DFT results

Task: estimate the r2SCAN+rVV10 result for the (0001) surface of rhombohedral CaSn<sub>2</sub>I<sub>6</sub> in R-3m.
Answer: semi-local DFT electron affinity (EA) 3.68 eV and ionization energy (IE) calculated with a semilocal XC functional 5.87 eV

Q: What does r²SCAN give for the (001) surface of orthorhombic TmAuMo<sub>2</sub>O<sub>8</sub> in Pmmn (remark: 4f levels left out)?
A: The semi-local DFT electron affinity (EA) is 4.35 eV and the ionization energy (IE) calculated with a semilocal XC functional is 7.19 eV.

Task: estimate the r²SCAN result for the (110) surface of weberite-type calcium pyroantimonate.
Answer: semi-local DFT electron affinity (EA) 4.37 eV and ionization energy (IE) calculated with a semilocal XC functional 7.18 eV

Q: What does r2SCAN+rVV10 give for the (100) surface of orthorhombic BiSbS<sub>3</sub> in Pnma?
A: The semi-local DFT electron affinity (EA) is 4.32 eV and the ionization energy (IE) calculated with a semilocal XC functional is 5.57 eV.

Task: estimate the r²SCAN result for the (100) surface of spinel cadmium gallium oxide in Fd-3m.
Answer: semi-local DFT electron affinity (EA) 4.63 eV and ionization energy (IE) calculated with a semilocal XC functional 6.98 eV

Task: estimate the r2SCAN+rVV10 result for the (211) surface of pyrochlore yttrium digermanate in Fd-3m.
Answer: semi-local DFT electron affinity (EA) 2.73 eV and ionization energy (IE) calculated with a semilocal XC functional 6.90 eV

Task: estimate the r2SCAN+rVV10 result for the (001) surface of PbZrO4 in I41/a (remark: about 0.8 eV less on a face of like energy).
Answer: semi-local DFT electron affinity (EA) 5.40 eV and ionization energy (IE) calculated with a semilocal XC functional 7.45 eV

In the lab, Zn0.8Mg0.2O (P63mc) shows an electron affinity of 3.7 eV (film, UPS and UV-vis Tauc gap).
Task: estimate the r2SCAN+rVV10 result for the (10-10) surface of MgZn4O5 in P3m1 (remark: from the mean of two faces 0.6 eV apart).
Answer: semi-local DFT electron affinity (EA) 4.51 eV and ionization energy (IE) calculated with a semilocal XC functional 5.93 eV

Task: estimate the r2SCAN+rVV10 result for the (001) surface of monoclinic Cd<sub>2</sub>Sn<sub>2</sub>As<sub>3</sub>P in C2 (remark: about 0.4 eV more on a face of like energy).
Answer: semi-local DFT electron affinity (EA) 4.39 eV and ionization energy (IE) calculated with a semilocal XC functional 4.70 eV

Q: What does r²SCAN give for the (001) surface of tetragonal Cu<sub>2</sub>MgGeTe<sub>4</sub> in I-42m?
A: The semi-local DFT electron affinity (EA) is 4.32 eV and the ionization energy (IE) calculated with a semilocal XC functional is 4.77 eV.

Q: What does r2SCAN+rVV10 give for the (102) surface of defect chalcopyrite zinc gallium telluride?
A: The semi-local DFT electron affinity (EA) is 4.09 eV and the ionization energy (IE) calculated with a semilocal XC functional is 5.47 eV.

Task: estimate the r2SCAN+rVV10 result for the (102) surface of defect chalcopyrite CdGa2Te4 in I-4.
Answer: semi-local DFT electron affinity (EA) 4.06 eV and ionization energy (IE) calculated with a semilocal XC functional 5.50 eV

Q: What does r²SCAN give for the (011) surface of orthorhombic AgTa<sub>3</sub>O<sub>8</sub> in Ibam (remark: about 1.1 eV less on a face of like energy)?
A: The semi-local DFT electron affinity (EA) is 4.75 eV and the ionization energy (IE) calculated with a semilocal XC functional is 7.25 eV.

Task: estimate the r2SCAN+rVV10 result for the (10-12) surface of trigonal CoAs<sub>2</sub>O<sub>6</sub> in P-31m (remark: about 1.1 eV less on a face of like energy).
Answer: semi-local DFT electron affinity (EA) 4.99 eV and ionization energy (IE) calculated with a semilocal XC functional 6.84 eV

Q: What does r2SCAN+rVV10 give for the (010) surface of monoclinic Cd<sub>2</sub>ZnTe<sub>3</sub> in Cc?
A: The semi-local DFT electron affinity (EA) is 4.26 eV and the ionization energy (IE) calculated with a semilocal XC functional is 5.52 eV.

Task: estimate the r²SCAN result for the (110) surface of tetragonal CaFeO<sub>2</sub> in P-42<sub>1</sub>m (remark: about 2.1 eV less on a face of like energy).
Answer: semi-local DFT electron affinity (EA) 3.83 eV and ionization energy (IE) calculated with a semilocal XC functional 4.90 eV

Q: What does r2SCAN+rVV10 give for the (211) surface of MgH2 in Pbca?
A: The semi-local DFT electron affinity (EA) is 2.87 eV and the ionization energy (IE) calculated with a semilocal XC functional is 5.44 eV.

Task: estimate the r2SCAN+rVV10 result for the (10-11) surface of trigonal Ag<sub>2</sub>PbSe<sub>2</sub> in P-3m1.
Answer: semi-local DFT electron affinity (EA) 4.38 eV and ionization energy (IE) calculated with a semilocal XC functional 4.97 eV

Task: estimate the r2SCAN+rVV10 result for the (100) surface of Li2PO2N in Cmc21.
Answer: semi-local DFT electron affinity (EA) -1.24 eV and ionization energy (IE) calculated with a semilocal XC functional 5.29 eV

Task: estimate the r2SCAN+rVV10 result for the (100) surface of cubic Rb<sub>3</sub>SbSe<sub>3</sub> in P2<sub>1</sub>3 (remark: about 0.7 eV more on a face of like energy).
Answer: semi-local DFT electron affinity (EA) 1.52 eV and ionization energy (IE) calculated with a semilocal XC functional 4.16 eV

Q: What does r2SCAN+rVV10 give for the (010) surface of Al5As3S3 in Pmm2 (remark: from the mean of two faces 1.1 eV apart; a learned potential puts a cut that couldn't be used 0.11 J/m² lower)?
A: The semi-local DFT electron affinity (EA) is 4.12 eV and the ionization energy (IE) calculated with a semilocal XC functional is 5.90 eV.

Q: What does r2SCAN+rVV10 give for the (010) surface of CsSmCdTe3 in Cmcm (remark: 4f levels left out)?
A: The semi-local DFT electron affinity (EA) is 1.30 eV and the ionization energy (IE) calculated with a semilocal XC functional is 2.93 eV.

Task: estimate the r2SCAN+rVV10 result for the (0001) surface of trigonal ordered InSe<sub>0.5</sub>S<sub>0.5</sub> in P3m1 (remark: from the mean of two unlike faces).
Answer: semi-local DFT electron affinity (EA) 4.42 eV and ionization energy (IE) calculated with a semilocal XC functional 5.06 eV

Q: What does r2SCAN+rVV10 give for the (0001) surface of K2Mg(CO3)2 in R-3m?
A: The semi-local DFT electron affinity (EA) is -1.11 eV and the ionization energy (IE) calculated with a semilocal XC functional is 3.76 eV.

Q: What does r2SCAN+rVV10 give for the (0001) surface of rhombohedral Ag<sub>3</sub>ScCl<sub>6</sub> in R-3?
A: The semi-local DFT electron affinity (EA) is 4.40 eV and the ionization energy (IE) calculated with a semilocal XC functional is 7.46 eV.

Experiment gives the (110) surface of ZnSe (F-43m) an electron affinity of 4.12 eV ((110) face, photoemission ionisation energy minus band gap) and an ionisation energy of 6.82 eV ((110) face).
Q: What does r2SCAN+rVV10 give for the (110) surface of zinc-blende ZnSe in F-43m?
A: The semi-local DFT electron affinity (EA) is 4.06 eV and the ionization energy (IE) calculated with a semilocal XC functional is 5.93 eV.

Q: What does r2SCAN+rVV10 give for the (100) surface of CdZnSe2 in P-4m2?
A: The semi-local DFT electron affinity (EA) is 4.59 eV and the ionization energy (IE) calculated with a semilocal XC functional is 5.89 eV.

Q: What does r2SCAN+rVV10 give for the (01-12) surface of rhombohedral LiIn<sub>2</sub>S<sub>3</sub>Br in R-3m?
A: The semi-local DFT electron affinity (EA) is 4.13 eV and the ionization energy (IE) calculated with a semilocal XC functional is 6.29 eV.

Task: estimate the r2SCAN+rVV10 result for the (010) surface of orthorhombic MgAl<sub>2</sub>GeN<sub>4</sub> in Pmn2<sub>1</sub> (remark: about 0.4 eV less on a face of like energy).
Answer: semi-local DFT electron affinity (EA) 1.81 eV and ionization energy (IE) calculated with a semilocal XC functional 5.88 eV

Q: What does r2SCAN+rVV10 give for a double perovskite UMgBa2O6(110) slab (remark: edges about 1.0 eV higher on a face of like energy)?
A: The semi-local DFT electron affinity (EA) is 3.98 eV and the ionization energy (IE) calculated with a semilocal XC functional is 6.29 eV.

Task: estimate the r²SCAN result for the (01-2) surface of Ho4Zr3O12 in P-1 (remark: 4f levels left out).
Answer: semi-local DFT electron affinity (EA) 1.98 eV and ionization energy (IE) calculated with a semilocal XC functional 6.71 eV

Q: What does r2SCAN+rVV10 give for the (110) surface of tetragonal Zn<sub>2</sub>SnGeP<sub>4</sub> in I-4 (remark: about 0.4 eV less on a face of like energy)?
A: The semi-local DFT electron affinity (EA) is 4.04 eV and the ionization energy (IE) calculated with a semilocal XC functional is 5.43 eV.